Within revTPSS, SrTaSb₂ in R3̄m (remark: doubtful: it includes the strain energy of another functional's geometry) is found to have a formation energy of -0.3 eV per atom.
Hf2Ag2ZnF14 in C2/m was studied in r2SCAN50, where its theoretical band gap equals 2.9 eV.
gray As in R3̄m (-2.4% biaxial strain in the (0001) plane) was studied in PBEsol+D3(BJ) (remark: doubtful: it relaxed to a cell whose proportions differ from the given one's by over 8%), where its lowest optical phonon at the zone centre (negative if imaginary) equals 176.6 cm⁻¹.
GeF₄ in I4̄3m (at 3 GPa) was studied in rev-vdW-DF2 (remark: doubtful: two programs disagree under rev-vdW-DF2), where its volume equals 13 Å³ per atom. Experimentally, GeF4 (I-43m) at ambient pressure has a volume of 16.50 Å³/atom (diffraction).
Within HSE06+D3(BJ), Ni₃Nb₂S₈ in P3̄m1 (remark: not the ground state) is found to have a theoretical band gap of 1.5 eV.
Ge₂H₄O₂SSe in Pc was studied in r2SCAN+rVV10, where its theoretical smallest direct gap equals 2.986 eV.
HfZr₅Se₆ in P6̄2m was studied in HISS+SOC, where its volume equals 22 Å³ per atom.
Within GGA-PBEsol, Mn₁₃Fe₃ in Amm2 (-2.4% biaxial strain in the (100) plane) (remark: doubtful) is found to have a volume of 10 Å³ per atom.
MoCo₅Pt₆ in Immm was studied in r²SCAN (remark: doubtful), where its density of states within about 0.4 eV of the Fermi level equals 0.721 states/eV per atom, its spin polarisation near the Fermi level equals -41.53 % and its largest spin moment on one atom equals 2.106 μB.
KRbCd₂Ir₂Cl₁₂ in C2 was studied in DFT-LDA (remark: doubtful), where its electron effective mass equals 5.66 electron masses.
Within r²SCAN, USi₃ in Pm3̄m (+1% biaxial strain in the (001) plane) is found to have a density of states within about 0.2 eV of the Fermi level of 0.698 states/eV per atom, a mean Fermi velocity of 4.447 10⁵ m/s, an energy relative to the unstrained cell of 2.799 meV/atom and a mean in-plane stress, positive in tension of 2.633 GPa.
TiAgGa in P6₃/mmc (+1.5% biaxial strain in the (0001) plane) was studied in SCAN, where its density of states within about 0.2 eV of the Fermi level equals 0.837 states/eV per atom.
GaAl₂P₃ in P3m1 (+1.6% uniaxial strain along [0001]) was studied in PBEsol+D3(BJ) (remark: without LO-TO splitting), where its highest zone-center phonon equals 446 cm⁻¹.
Rh3Al4 in R-3m was studied in GGA-PBEsol, where its density of states within about 0.2 eV of the Fermi level equals 0.473 states/eV per atom.
Zr₉Pd₁₁ in I4/m (at 8 GPa) was studied in GGA-PBEsol, where its theoretical band gap equals 0.0 eV.
Within r²SCAN, TiGa2 in Cmmm is found to have a density of states within about 0.2 eV of the Fermi level of 0.379 states/eV per atom.
LaY₂Ni₄Zn₂ in C2/m was studied in GGA-PBEsol, where its formation energy equals -0.4 eV per atom.
Within r2SCAN+rVV10, MoPtSe₂Te₂ in Cm is found to have a mean distance from the Mo site to its 8 nearest neighbours of 2.745 Å.
Within r2SCAN+SOC, Ti4MoGeSi2 in Imm2 (+2.4% biaxial strain in the (001) plane) is found to have a density of states within about 0.2 eV of the Fermi level of 0.578 states/eV per atom.
Within TM, MgCo₄Zn₃ in P4/mmm is found to have a magnetic moment of 0.7 μB per atom.
Within DFT-LDA, Na₂PbI₄ in Imma (remark: doubtful: it includes the strain energy of another functional's geometry) is found to have a formation energy of -1.2 eV per atom.
TbNi₄Au in F4̄3m was studied in PBEsol+SOC, where its magnetic moment equals 1.1 μB per atom.
In₅Al₃P₄Sb₄ in R3m (+1.6% biaxial strain in the (0001) plane, other dimensions held) was studied in r²SCAN, where its mean distance to the nearest neighbour equals 2.580 Å, its shortest distance from In to its first shell of neighbours equals 2.562 Å and its longest distance from In to its first shell of neighbours equals 2.854 Å.
Ba₃Y₂MoO₉ in P3̄m1 was studied in HSE, where its volume equals 15 Å³ per atom.
Within GGA-PBEsol, PbAl₂SnO₆ in P4/mmm (on the lattice of BaAl2SnO6) is found to have a density of states within about 0.2 eV of the Fermi level of 0.261 states/eV per atom.
NaVBr₆ in F4̄3m was studied in evGW@r2SCAN, where its onset of strong absorption (10 per μm) equals 3.063 eV, its reflectance at 589 nm equals 18.80 %, its refractive index at 589 nm equals 2.531, its extinction coefficient at 589 nm equals 0.000, its refractive index at 193 nm equals 1.167 and its extinction coefficient at 193 nm equals 0.454.
Within HSE, Cu₄Al₃ in C2/m is found to have a volume of 13 Å³ per atom.
Within N12-SX, a sheet of HfZrTi2Se8 (+1% uniaxial strain in its plane, at right angles to a shortest lattice vector, other dimensions held) is found to have an ionization energy of 5.7 eV.
In2Ga2Al3P7 in R3m was studied in GGA-PBEsol, where its volume equals 22 Å³ per atom.
WRu₃ in Imm2 (-1.5% uniaxial strain along [001]) was studied in PET-OMAD-S (machine-learned potential), where its energy relative to the unstrained cell equals 3.608 meV/atom and its uniaxial stress, positive in tension equals -5.481 GPa.
Ba3SrNb2O9 in P-3m1 (+2.4% uniaxial strain along [11-20]) was studied in HSE06+BSE, where its binding energy of the lowest direct exciton equals 0.712 eV, its energy of the lowest bright exciton equals 3.897 eV and its refractive index at 589 nm with excitons equals 2.208.
Cs₂MgBr₂Cl₂ in I4/mmm was studied in r2SCAN+SOC, where its volume equals 34 Å³ per atom.